Computed values

* Li2Ag4SnGe (P4/mmm), 1 + 1 superlattice: vdW-DF-C09 (remark: doubtful: it includes the strain energy of another functional's geometry) formation energy from the elements -0.20 eV/atom
* NiCoTe₄ (P3̄m1, #164), superlattice with 2/2 periodicity: GGA-PBE (remark: doubtful: it includes the strain energy of another functional's geometry) formation energy from the elements -0.20 eV/atom
* VNbTa₂C₂ (P3m1, #156), superlattice with 1/1 periodicity: SevenNet-0 (machine-learned potential) formation energy from the elements -0.54 eV/atom
* CoMnAs (F4̄3m, #216): optB86b-vdW (remark: doubtful: it includes the strain energy of another functional's geometry) formation energy from the elements -0.17 eV/atom
* ordered ZrMo₀.₅W₀.₅Ge₂Si₂ (Pmc2₁, #26), superlattice with 2/2 periodicity: r²SCAN formation energy from the elements -0.19 eV/atom
* CoRhNi2Cu2 (P3m1), 1 + 1 superlattice: PET-OMat-S (machine-learned potential) formation energy from the elements 0.08 eV/atom
* TiMo2RuN2 (Imm2): r²SCAN formation energy from the elements -0.56 eV/atom
* SrSO3 (P21/m): GGA-PBEsol formation energy from the elements -2.28 eV/atom; vs measured: SrSO3 (phase not stated): formation enthalpy -1177 kJ/mol (298 K)
* B2 LiMg (Pm-3m): GGA-PBE formation energy from the elements -0.07 eV/atom
* AlSc₂N₃ (I4/mmm, #139): SevenNet-0 (machine-learned potential) formation energy from the elements -1.63 eV/atom
* Mo₄WTa (Cmmm, #65), superlattice with 1/1 periodicity: GGA-PBE (remark: doubtful: it includes the strain energy of another functional's geometry) formation energy from the elements -0.04 eV/atom
* ordered Cd₀.₅Zn₀.₅Se (P6₃mc, #186): PET-OMat-S (machine-learned potential) formation energy from the elements -0.64 eV/atom
* ordered Cd₀.₂₅Zn₀.₇₅Se₀.₂₅S₀.₂₅Te₀.₅ (P3m1, #156), superlattice with 2/2 periodicity: optB86b-vdW formation energy from the elements -0.49 eV/atom
* TaZrGe₂Si₂ (C2, #5), superlattice with 1/1 periodicity: MS2 (remark: doubtful: it includes the strain energy of another functional's geometry) formation energy from the elements -0.41 eV/atom
* ordered In₀.₅Ga₀.₅Se₀.₅S₀.₅ (Pm, #6), superlattice with 1/1 periodicity: r²SCAN (remark: doubtful: it includes the strain energy of another functional's geometry) formation energy from the elements -0.62 eV/atom
* Ni₂RuPtGe₄ (Pm, #6): revPBE (remark: doubtful: it includes the strain energy of another functional's geometry) formation energy from the elements -0.31 eV/atom
* CdCl2, sheet: PET-OMAD-S+D3(BJ) (machine-learned potential) formation energy from the elements -1.10 eV/atom
* ordered W₀.₅Mo₀.₅S₂ (P6̄m2, #187): LDA (remark: doubtful: it includes the strain energy of another functional's geometry) formation energy from the elements -1.06 eV/atom
* ordered K₀.₂₅Na₀.₂₅Li₀.₅Cl₀.₅I₀.₅ (R3m, #160), superlattice with 2/2 periodicity: PET-MAD-S 1.6+D3(BJ) (machine-learned potential) formation energy from the elements -1.89 eV/atom
* AlVSe2S2 (P2/m), 2 + 2 superlattice: LDA (remark: doubtful: it includes the strain energy of another functional's geometry) formation energy from the elements -0.86 eV/atom
* NbGa3 (I4/mmm): PET-OMat-S (machine-learned potential) formation energy from the elements -0.29 eV/atom
* Zn₂Hg₂Cd₂Se₃S₃ (Pc, #7), superlattice with 2/2 periodicity: PET-OMat-S (machine-learned potential) formation energy from the elements -0.49 eV/atom
* beta-SrSi₂: r2SCAN+rVV10 (remark: doubtful: it includes the strain energy of another functional's geometry) formation energy from the elements -0.43 eV/atom; vs measured: formation enthalpy -120.9 kJ/mol (298 K, Knudsen effusion mass spectrometry and weight loss)
* NbCuO₃ (R3̄c, #167): MACE-MPA-0 (machine-learned potential) formation energy from the elements -1.95 eV/atom